Calculated properties

According to PBEsol on HSE06 bands+SOC, 2H-tin disulfide (P$\bar{3}$m1) (-0.75% uniaxial strain along [1-100]) has an electron mobility at 300 K (mean over directions) of 88.54 cm²/(V s), an electron mobility at 300 K (along the stress) of 60.02 cm²/(V s), an electron mobility at 300 K (across the stress, on average) of 102.8 cm²/(V s), a hole mobility at 300 K (mean over directions) of 16.22 cm²/(V s), a hole mobility at 300 K (along the stress) of 6.414 cm²/(V s) and a hole mobility at 300 K (across the stress, on average) of 21.13 cm²/(V s). Measurements on unstrained SnS2 (P-3m1) find an electron mobility of 51.5 cm²/(V s) (295 K, Hall mobility, highest value in a review's table).
According to PBE+D3(BJ), AlSb (aluminum antimonide) (F$\bar{4}$3m) (+1.5% uniaxial strain along [111]) has a hole mass (harmonic mean over directions) of 0.180 m_e. As measured, unstrained AlSb (zincblende, F-43m) has a hole mass of 0.4 m_e (300 K).
According to r2SCAN meta-GGA, α-aluminum has a volume of 15.9 Å³/atom. As measured, it has a volume of 16.60 Å³/atom (diffraction).
According to MACE-MPA-0 (machine-learned potential), bcc niobium has a volume of 18.2 Å³/atom. Experiment gives Nb (Im-3m) a volume of 18.07 Å³/atom (diffraction).